Simulation summary

rock-salt lanthanum monosulphide (#225) | PET-OMAD-S (machine-learned potential) | bulk modulus B$_{0}$ 102 GPa; vs experimental value: bulk modulus 89 GPa
Co$_{6}$VO$_{8}$ (#166) | PBE+U | net magnetization 0.07 μB/atom
NaCrSe$_{2}$ (#166), +3% [0001]/[1$\bar{1}$00] shear strain | SCAN | net magnetization 0.75 μB/atom; vs experimental value: unstrained NaCrSe2 (R-3m): saturation moment per atom 0.75 μB (single crystal, in a saturating field, 2 K, SQUID magnetometry)
Mo$_{2}$Ti$_{2}$Si$_{3}$Ge (#6) | DFT (PBEsol) | min. Ge–1NN distance 2.594 Å | largest Ge–ligand distance in the first coordination shell 3.037 Å
PbSi$_{3}$C$_{2}$Ge$_{2}$ (#156) | GFN1-xTB (tight binding) | volume 17.3 Å³/atom
Al3V3N8 (Pm), +1% biaxial strain in the (100) plane | DFT (PBEsol) (remark: doubtful) | CBM effective mass 1.20 mₑ
BeZnS$_{2}$ (#156) | MACE-MPA-0 (machine-learned potential) | elastic stiffness coefficient c$_{44}$ 32.15 GPa | Voigt-Reuss-Hill Poisson ratio ν$_{VRH}$ 0.288 | v$_{L}$ (polycrystal) 6.296 km/s | v$_{t}$ (polycrystal) 3.433 km/s | Debye temperature (elastic) 440.4 K
Co$_{5}$Cu (#187) | SevenNet-0 (machine-learned potential) | elastic stiffness coefficient c$_{44}$ 29.88 GPa | Voigt-Reuss-Hill Poisson ratio ν$_{VRH}$ 0.385 | v$_{L}$ (polycrystal) 5.478 km/s | v$_{t}$ (polycrystal) 2.373 km/s | Debye temperature (elastic) 358.9 K
TiMoCN (R3m) | BLYP | volume 10.5 Å³/atom
CuAl (Pm-3m) | r2SCAN meta-GGA | DOS near E$_{F}$ (about ±0.2 eV) 0.290 states/eV per atom | ⟨v$_{F}$⟩ 9.107 10⁵ m/s
W$_{3}$MoGeSi$_{7}$ (#38), biaxially strained by +3% in the (010) plane, cell otherwise fixed | r2SCAN meta-GGA | DOS near E$_{F}$ (about ±0.4 eV) 0.144 states/eV per atom | elastic strain energy 40.52 meV atom⁻¹ | direction-averaged in-plane stress σ$_{ip}$ (positive for tension) 14.79 GPa
face-centered cubic platinum | DFT (PBEsol) | volume 15.0 Å³/atom; vs experimental value: volume 15.08 Å³/atom (diffraction)